## ordered NaCl0.5Br0.5 in R-3m, #166
GGA-PBE results
V/N: 25.1 A^3/atom

## TiV2NbSi8 in Pmm2, #25, -1% isotropic strain within the (001) plane
GGA-PBE results
V/N: 13.8 A^3/atom

## Nb2CN in Cmmm, #65, Cmmm ordered phase
GGA-PBE results
V/N: 11.1 A^3/atom

## hexagonal InGaO3, [0001] axis strained uniaxially by -1.5%
GGA-PBE results
V/N: 12.1 A^3/atom
measured: unstrained InGaO3 (P63/mmc): volume 11.42 Å³/atom (diffraction)

## CSi3 in R3m, #160
PET-OMAD-S (machine-learned potential) results
V/N: 14.5 A^3/atom

## CuTiS2 in R-3m
MACE-MPA-0 (machine-learned potential) results
V/N: 18.1 A^3/atom

## cubic STO in Pm-3m, #221
LDA results
V/N: 11.5 A^3/atom
measured: volume 11.91 Å³/atom (diffraction)

## ordered Sc0.5In0.5N in P3m1, #156, -0.75% isotropic strain within the (0001) plane
GGA-PBEsol results
V/N: 14.7 A^3/atom

## AuSn2 in Fm-3m, #225
LDA results
V/N: 24.3 A^3/atom
measured: AuSn2 (Pbca): volume 23.72 Å³/atom (diffraction)

## ordered SnS0.2Se0.4Te0.4 in Imm2, #44
GGA-PBEsol results
V/N: 27.7 A^3/atom

## Hf4Mo2BN in P-3m1, #164
GGA-PBE results
V/N: 16.1 A^3/atom

## Sn2PtS3Se3 in Cm, #8, +2.4% isotropic strain within the (001) plane
optB88-vdW results
V/N: 24.0 A^3/atom